When an atomically thin sheet of WSSe (P$\bar{3}$m1) (3 monolayers) is calculated with DFT (LDA) (remark: doubtful), the valence band maximum below the vacuum level is 4.67 eV.
We ran WC on a (110)-oriented surface of zinc-blende GaP (t$_{film}$ = 11.7 Å) and found that its valence band maximum below the vacuum level is 5.32 eV. When the (110) surface of GaP (F-43m) is measured, the ionisation energy is 6.01 eV ((110) face).
We ran LAK on a (110)-oriented surface of Pb$_3$SeTe$_2$ (I4/mmm) (t$_{film}$ = 12.7 Å) and found that its valence band maximum below the vacuum level is 4.58 eV.
We ran DFT-PBEsol on a (010)-oriented surface of ordered Sn$_{0.25}$Ge$_{0.75}$Se$_{0.5}$Te$_{0.5}$ (Cm) (t$_{film}$ = 6.2 Å) and found that its valence band maximum below the vacuum level is 4.69 eV.
We ran PBE0 on an atomically thin sheet of NbIr$_2$BiS$_8$ (remark: doubtful) and found that its valence band maximum below the vacuum level is 6.68 eV.
We ran DFT-PBE on a (001)-oriented surface of TiMgO$_3$ (C2/m) (t$_{film}$ = 11.8 Å) and found that its valence band maximum below the vacuum level is 7.98 eV.
When a (110)-oriented surface of cubic KBH$_4$ (F$\bar{4}$3m) (t$_{film}$ = 7.1 Å) is calculated with DFT (LDA), the valence band maximum below the vacuum level is 6.36 eV.
We ran HSE06@PBE on a (110)-oriented surface of B3 MgSe (t$_{film}$ = 4.2 Å) and found that its valence band maximum below the vacuum level is 7.11 eV.
We ran DFT-r2SCAN on a (001)-oriented surface of ordered Hf$_{0.5}$Ti$_{0.5}$O$_2$ (C2/m) (t$_{film}$ = 21.6 Å) and found that its valence band maximum below the vacuum level is 6.46 eV.
We ran DFT-PBEsol on a (100)-oriented surface of rutile SnO$_2$ (P4$_2$/mnm) (t$_{film}$ = 7.2 Å) and found that its valence band maximum below the vacuum level is 8.00 eV. In the lab, SnO2 (P42/mnm) shows an ionisation energy of 8.6 eV.
We ran DFT (LDA) on the (11-20) surface of PbSiC2 (P3m1) (6.8 Å film) and found that its valence band maximum below the vacuum level is 4.95 eV.
When a (111)-oriented surface of cuprite (Cu$_2$O) (t$_{film}$ = 12.4 Å) is calculated with DFT-PBE, the valence band maximum below the vacuum level is 4.75 eV. Measurements on the (111) surface of Cu2O (Pn-3m) find an ionisation energy of 5.78 eV ((111) face, 90 K, 6 eV laser photoemission).
When a sheet of MgSn3O4 (Cm) (1 layer) is calculated with PBE+D3(BJ) (remark: doubtful), the valence band maximum below the vacuum level is 3.37 eV.
We ran DFT (LDA) on a (10$\bar{1}$0)-oriented surface of wurtzite ZnSe (t$_{film}$ = 10.5 Å) and found that its valence band maximum below the vacuum level is 5.89 eV. Measurements on ZnSe (F-43m) find an ionisation energy of 6.82 eV (vacuum-cleaved surface).
When a sheet of Pt4S4TeSe3 is calculated with optB88-vdW (remark: doubtful), the valence band maximum below the vacuum level is 6.46 eV.
We ran optB88-vdW on a sheet of α-SnS (Pnma) (1 layer) and found that its valence band maximum below the vacuum level is 4.88 eV. Experiment gives SnS (Pnma) an ionisation energy of 4.71 eV (single crystal, 300 K, XPS).
We ran DFT (LDA) on the (11-20) surface of GaAlPSb (P3m1) (6.1 Å film) and found that its valence band maximum below the vacuum level is 5.23 eV.
We ran DFT-PBEsol on a (001)-oriented surface of ordered Zr$_{0.5}$Ti$_{0.5}$O$_2$ (C2/m) (t$_{film}$ = 14.5 Å) and found that its valence band maximum below the vacuum level is 6.90 eV.
When a (11$\bar{2}$0)-oriented surface of Cd$_2$MgTe$_3$ (P3m1) (t$_{film}$ = 7.0 Å) is calculated with DFT-PBE, the valence band maximum below the vacuum level is 5.42 eV.
We ran DFT-PBE on a (110)-oriented surface of GaSb-I (t$_{film}$ = 4.4 Å) and found that its valence band maximum below the vacuum level is 4.82 eV. In the lab, it shows an ionisation energy of 4.79 eV (single crystal, (110) face, 1x1 surface).
We ran HSE06@PBE on a (010)-oriented surface of Na$_3$PN$_2$O$_6$ (Imm2) (t$_{film}$ = 15.7 Å) and found that its valence band maximum below the vacuum level is 6.50 eV.
We ran DFT-PBEsol on a (001)-oriented surface of PdPtTe$_4$ (P2$_1$/c) (t$_{film}$ = 6.6 Å) and found that its valence band maximum below the vacuum level is 4.85 eV.
We ran r2SCAN+D3(BJ) on a sheet of AlOCl (Pmmn) (1 layer) and found that its valence band maximum below the vacuum level is 8.22 eV.
We ran DFT-PBE on a (001)-oriented surface of ZnP$_2$O$_6$ (C2/c) (t$_{film}$ = 9.5 Å) and found that its valence band maximum below the vacuum level is 7.28 eV.
When the (100) surface of rutile TiO2 (P42/mnm) (13.8 Å film) is calculated with LAK, the valence band maximum below the vacuum level is 8.09 eV. Experiment gives TiO2 (P42/mnm) an ionisation energy of 7.36 eV (single crystal, (001) face, photoelectron spectroscopy).
When a (010)-oriented surface of ordered Mg$_{0.25}$Cd$_{0.25}$Zn$_{0.5}$S (Cm) (t$_{film}$ = 3.9 Å) is calculated with DFT-HSE06, the valence band maximum below the vacuum level is 7.04 eV.
We ran r2SCAN+D3(BJ) on an atomically thin sheet of IrBr$_3$ (C2/m) (2 monolayers) and found that its valence band maximum below the vacuum level is 5.96 eV.
We ran HSE06@PBE on a (001)-oriented surface of GaCl$_2$ (Pnna) (t$_{film}$ = 4.7 Å) and found that its valence band maximum below the vacuum level is 7.58 eV.
When a (001)-oriented surface of NaCl-type LuN (t$_{film}$ = 14.3 Å) is calculated with PBE+D3(BJ), the valence band maximum below the vacuum level is 3.28 eV.
When a (11$\bar{2}$0)-oriented surface of ordered AlP$_{0.5}$As$_{0.5}$ (R3m) (t$_{film}$ = 9.9 Å) is calculated with rSCAN, the valence band maximum below the vacuum level is 5.81 eV.
We ran PBE+D2 on the (11-20) surface of Al2CS (R3m) (6.9 Å film) and found that its valence band maximum below the vacuum level is 4.84 eV.
When the (010) surface of AuAlS3 (Cc) (16.9 Å film) is calculated with DFT-PBEsol, the valence band maximum below the vacuum level is 6.02 eV.